Calculated properties

We ran DFT (LDA) on ScTiN₂ (space group P4/mmm, tetragonal) and found that its average volume per atom is 10 Å^3/atom.
When Sc₂Al (space group P6₃/mmc, hexagonal) is calculated with DFT (r2SCAN), the average volume per atom is 21 Å^3/atom.
We ran DFT-PBE on Si₇Ge (space group P4̄3m, cubic) and found that its average volume per atom is 21 Å^3/atom.
When In (indium) (space group Im3̄m, cubic) is calculated with PET-MAD-S 1.6 (machine-learned potential), the average volume per atom is 26 Å^3/atom. When In (I4/mmm) is measured, the volume is 26.14 Å³/atom (diffraction).
We ran PBE+D3(BJ) on orthorhombic tantalum nickel selenide and found that its average volume per atom is 21 Å^3/atom.
We ran DFT-PBE on Hf3Zr2N5 (space group C2/m) and found that its average volume per atom is 12 Å^3/atom.
When Ti2SiGe (space group P-6m2) is calculated with DFT-PBEsol, the average volume per atom is 17 Å^3/atom.
When TiNbC2 (space group R-3m) is calculated with PET-MAD-S 1.6 (machine-learned potential), the average volume per atom is 11 Å^3/atom.